First-principles data

monoclinic PbCdTe2 (Cm)
functional: r2SCAN+rVV10
remark: doubtful: it includes the strain energy of another functional's geometry
formation energy from the elements: -0.32 eV/atom

monoclinic NbMo3S7Se (Pm)
functional: LDA
remark: doubtful: it includes the strain energy of another functional's geometry
formation energy from the elements: -1.08 eV/atom

orthorhombic ordered Zr0.25Ti0.75Se2 (C222)
functional: LDA
remark: doubtful: it includes the strain energy of another functional's geometry
formation energy from the elements: -0.98 eV/atom

rhombohedral LaAgO3 (R-3c), relaxed from R-3c
functional: r2SCAN
formation energy from the elements: -1.93 eV/atom

orthorhombic Ca5Mn17Sn8 (Amm2)
functional: PBE
formation energy from the elements: 0.06 eV/atom

Ta3FeS6 (P6322), spins ferromagnetic
functional: PBE
formation energy from the elements: -1.00 eV/atom

Fe6PtMn (P4/mmm)
functional: PBEsol
formation energy from the elements: 0.03 eV/atom

AgY3S3TeSe (P-6)
functional: SevenNet-0 (machine-learned potential)
formation energy from the elements: -1.20 eV/atom

orthorhombic InB3N4 (Imm2)
functional: PET-MAD-S 1.6+D3(BJ) (machine-learned potential)
formation energy from the elements: -0.20 eV/atom

hexagonal TaWMoN3 (P-6m2)
functional: PBEsol
formation energy from the elements: -0.69 eV/atom

Cd5Pb3Te8 (Cm)
functional: SCAN
remark: doubtful: it includes the strain energy of another functional's geometry
formation energy from the elements: -0.36 eV/atom

tetragonal NiAg3 (P4/mmm)
functional: PET-OMat-S (machine-learned potential)
formation energy from the elements: 0.13 eV/atom

CoAs (P63/mmc)
functional: PBEsol
formation energy from the elements: -0.32 eV/atom
measured: CoAs (Pnma): formation enthalpy = -40.6 kJ/mol (298.15 K)

β-cristobalite SiO2 (I-42d)
functional: MACE-MPA-0+D3(BJ) (machine-learned potential)
formation energy from the elements: -2.99 eV/atom
measured: SiO2 (phase not stated): formation enthalpy = -910 kJ/mol (298 K)

orthorhombic Mn2BiAsO6 (Cmc21)
functional: PBE+U
formation energy from the elements: -1.89 eV/atom

hexagonal TaN (P63mc)
functional: BLYP
remark: doubtful: it includes the strain energy of another functional's geometry
formation energy from the elements: -0.99 eV/atom
measured: TaN (phase not stated): formation enthalpy = -252.3 kJ/mol (298 K)

monoclinic Fe4Ir2PtNi (C2/m)
functional: LAK
remark: doubtful: it includes the strain energy of another functional's geometry
formation energy from the elements: -0.18 eV/atom

monoclinic Li5Mn7O12 (C2)
functional: PBE+U
formation energy from the elements: -2.12 eV/atom

CdCrSSe (R3m)
functional: r2SCAN
remark: doubtful: it includes the strain energy of another functional's geometry
formation energy from the elements: -0.67 eV/atom

Li3Al2As2 (C2/m)
functional: PBE
formation energy from the elements: -0.27 eV/atom

rhombohedral RuCo3GeSi3 (R3)
functional: PBEsol
formation energy from the elements: -0.55 eV/atom

YSc3GaN5 (R3m)
functional: LDA
formation energy from the elements: -1.89 eV/atom

orthorhombic ordered Si0.5Ge0.5O2 (Pnc2)
functional: SevenNet-0 (machine-learned potential)
formation energy from the elements: -2.08 eV/atom

tetragonal CaZrO3 (I4/mcm)
functional: vdW-DF-cx
remark: doubtful: it includes the strain energy of another functional's geometry
formation energy from the elements: -3.49 eV/atom
measured: CaZrO3 (Pnma): formation enthalpy = -1767 kJ/mol (298 K, Kubaschewski's thermochemical tables)

tetragonal WSe3 (P4/ncc)
functional: r2SCAN+D3(BJ)
formation energy from the elements: -0.13 eV/atom

tetragonal CdPdO2 (P4/mmm)
functional: MACE-MPA-0 (machine-learned potential)
formation energy from the elements: -0.65 eV/atom

monoclinic Hf3Si3N8 (C2)
functional: PBE
remark: doubtful: it includes the strain energy of another functional's geometry
formation energy from the elements: -1.18 eV/atom

MoNbSe4 (P-6m2)
functional: vdW-DF-cx
remark: doubtful: it includes the strain energy of another functional's geometry
formation energy from the elements: -0.78 eV/atom

hexagonal La2Si3O9 (P63/m)
functional: revTPSS
remark: doubtful: it includes the strain energy of another functional's geometry
formation energy from the elements: -3.11 eV/atom

orthorhombic ordered Ba0.5Sr0.5ZrO3 (Amm2)
functional: PBE
formation energy from the elements: -3.28 eV/atom

Na6CS (Pmmm)
functional: PET-OMAD-S (machine-learned potential)
formation energy from the elements: 0.16 eV/atom

Ni2Ge (P63/mmc)
functional: PBE
formation energy from the elements: -0.26 eV/atom
measured: Ni2Ge (Pnma): formation enthalpy = -110.1 kJ/mol